Simulation summary

Formula  Symmetry  System  Method  Remark  Result  measured
TiVO4  Pc  ε_biax = +1.5% in the (010) plane  DFT (PBEsol)  -  d_max from Ti to its first coordination shell 2.176 Å; (010) out-of-plane strain -1.701 %  -
InCu7O4  P2/m  ε_biax = -1.5% in the (100) plane  DFT (PBE)  -  d_max from Cu to its first coordination shell 1.886 Å; (100) out-of-plane strain 2.572 %  -
Ni2Ga6B4O17  Cm  -  r2SCAN meta-GGA  -  maximum site-projected spin moment 1.700 μB  -
Hf2Ti2S4TeSe3  -  sheet, +1.5% uniaxial strain along a shortest lattice vector  HSE06 hybrid DFT  doubtful  E_vac − E_VBM 5.84 eV  -
ScVSiGe  Pmc21  -2.4% biaxial strain in the (100) plane, other dimensions held  DFT (PBEsol)  -  mean density of states in a window of roughly ±0.2 eV centred on EF 0.347 states/eV per atom; strain energy 17.79 meV/atom; direction-averaged in-plane stress σip (positive for tension) -7.965 GPa  -
strontium zirconate (SrZrO3)  Pnma  -  rigid-ion Morse (force field)  -  polycrystalline shear modulus in the Voigt-Reuss-Hill approximation 88.66 GPa; Young's modulus (Voigt–Reuss–Hill average) 223.9 GPa; Poisson's ratio from the Hill-averaged bulk and shear moduli 0.263; polycrystalline longitudinal sound velocity 7.161 km s⁻¹; polycrystalline shear wave velocity 4.063 km s⁻¹; Debye temperature ΘD from the average sound velocity 557.7 K  Young's modulus = 170 GPa (perovskite), Poisson's ratio = 0.25
Ba2NbZrO6  P4/mmm  -  DFT (PBEsol)  -  mean density of states in a window of roughly ±0.2 eV centred on EF 0.217 states/eV per atom; polycrystalline shear modulus in the Voigt-Reuss-Hill approximation 96.49 GPa; Young's modulus (Voigt–Reuss–Hill average) 244.1 GPa; single-crystal elastic constant C11 340.2 GPa; single-crystal elastic constant C12 89.51 GPa; single-crystal elastic constant C13 91.74 GPa  -
hexagonal Pd2Ge  -  ε_biax = +3% in the (0001) plane  DFT (PBEsol)  -  cell parameter a 6.904 Å; cell length c 3.215 Å; mass per unit volume 10.71 g/cm3; mean nearest-neighbour distance 2.552 Å; minimum distance from Ge to its nearest neighbors 2.506 Å; d_max from Ge to its first coordination shell 2.686 Å  unstrained Pd2Ge (Fe2P type, P-62m): a = 6.712, c = 3.408 Å, density = 10.69 g/cm³ (X-ray density)
Cr3NiO6  R3  -  CHGNet 0.3.0 (machine-learned potential)  not the ground state; without LO-TO splitting  ω_max(Γ) 428 1/cm  -
Ba2Mn2NiF10  C2/m  -  r2SCAN meta-GGA  -  magnetization M 0.00 μB per atom  -
KNaCrF5  Cmcm  -  PBE+U  -  cell parameter a 5.889 Å; length of lattice vector b 14.04 Å; cell length c 5.926 Å  -
TaMo3N4  P2/m  ε_[001] = +0.75%, uniaxial  DFT (PBE)  -  average volume per atom 10.3 Å³ per atom  -
PbGePAs  R3m  -  GLLB-SC  -  conduction-band effective mass 0.35 mₑ  -
InAs2AlN4  P-4m2  -  PET-OMat-S (machine-learned potential)  -  formation enthalpy 0.26 eV per atom  -
MnNiW2O8  C2/m  -  PBE+U  -  cell parameter a 10.66 Å; length of lattice vector b 9.407 Å; cell length c 7.267 Å; conventional-cell β 107.7 degrees  -
W3Mo5N8  P-6m2  pressurized to 5 GPa  r2SCAN meta-GGA  -  average volume per atom 10.0 Å³ per atom  -
CuSn2ZnO4  P4mm  pressurized to 2 GPa  PBE+D3(BJ)  -  average volume per atom 13.9 Å³ per atom  -
anatase hafnium oxide  -  ε_biax = -1% in the (001) plane  vdW-DF  -  average volume per atom 14.5 Å³ per atom  unstrained HfO2 (P21/c): volume = 11.53 Å³/atom (diffraction)
InAlO3  Imma  -  WC  -  reciprocal of the direction-averaged inverse hole effective mass 1.672 mₑ  -
thallium bismuth telluride (TlBiTe2)  R-3m  -  HSE06@PBE  -  calculated minimum direct energy gap 0.692 eV  -
lithium bromide (LiBr)  -  2D form  LAK  -  electron affinity 1.57 eV  -
B2NP  R3m  ε_biax = +1% in the (0001) plane  GFN1-xTB (tight binding)  -  average volume per atom 9.1 Å³ per atom  -
MgSn3O4  Amm2  -  r2SCAN meta-GGA  doubtful  reciprocal of the direction-averaged inverse hole effective mass 0.882 mₑ  -
InGaSb2  Pmmn  -  r2SCAN meta-GGA  -  calculated electronic band gap 0.00 eV  Ga0.5In0.5Sb (alloy, F-43m): band gap = 0.34 eV